DFT results

compound; symmetry; case; measured; functional; remark; result
Ni2TaMg; P4/mmm; Ta-site Ti, 1 of 8 replaced; -; r2SCAN; -; substitution energy -0.61 eV
ordered Hf0.5Ti0.5MoN; Imma; -; -; PBEsol; -; formation energy -1.20 eV per atom
GaCuSeTe; I212121; -; GaCuSeTe (I-42d): band gap 1.5 eV (film, optical transmittance and reflectance); SCAN; -; calculated band gap 0.42 eV
CdCsAs; -; (100) slab, thickness ≈ 9 Å, indices referred to the ordered cell, Bi substituted for the outermost As; -; PBEsol; doubtful: the gap is so narrow that the bands may be crossed or inverted; calculated band gap 0.04 eV
Cu2ZnSiSe4; Pmn21; Fe substituting for Zn, 1 in 4; Cu2ZnSiSe4 (Pmn21): band gap 2.35 eV (roughly, a direct gap, at room temperature, by electrolyte electroreflectance, on a single crystal); r2SCAN; -; "calculated widest gap near the Fermi level 0.693 eV; calculated gap between filled and empty levels 0.693 eV"
Mn3Si; Fm-3m; -; ordered moment 1.72 μB (D0_3, for Mn, 4.2 K, C site); PBEsol; doubtful; "density of states within about 0.4 eV of the Fermi level 0.961 states/eV per atom; spin polarisation near the Fermi level 64.82 %; largest spin moment on one atom 2.210 μB"
BiCa; P4/mmm; neutral vacancy on the Bi sublattice, cell size N_atoms = 32; -; r2SCAN; -; density of states within about 0.4 eV of the Fermi level 0.336 states/eV per atom
CoMoSi; Pnma; -; -; PET-OMat-S (machine-learned potential); -; volume 12.6 Å³ per atom
CsCl-type ruthenium monosilicide; -; -; -; LDA; -; density of states within about 0.4 eV of the Fermi level 0.146 states/eV per atom
ZnAgYLa; F-43m; Ag-site Li, 1 of 8 replaced; -; PBEsol; -; substitution energy 0.58 eV
AlZnZr2; -; (010) slab, ~8 Å thick, indexed on the ordered crystal's axes; -; optPBE-vdW; -; density of states within about 0.2 eV of the Fermi level 1.284 states/eV per atom
BiIn4AgNi6; Imm2; Ni-site Au (site 1 of 2), 1 of 18 replaced; -; LDA; -; density of states within about 0.4 eV of the Fermi level 0.559 states/eV per atom
CoCa2C2N2; Ibam; -; -; HSE06; -; density of states within about 0.4 eV of the Fermi level 0.175 states/eV per atom
Ga5InSb6; P3m1; neutral vacancy on the Sb sublattice (site 1 of 6), pure-element reservoirs, 36-atom supercell; -; BLYP; doubtful: it includes the strain energy of another functional's geometry; formation energy 1.59 eV
Cr4WSc; F-43m; neutral Sc-on-Cr antisite, cell size N_atoms = 24; -; r2SCAN; -; density of states within about 0.4 eV of the Fermi level 0.570 states/eV per atom
Cu4Zn3; R-3; Cd substituting for Zn, 1 in 12; -; PET-OMat-S (machine-learned potential); -; substitution energy 0.46 eV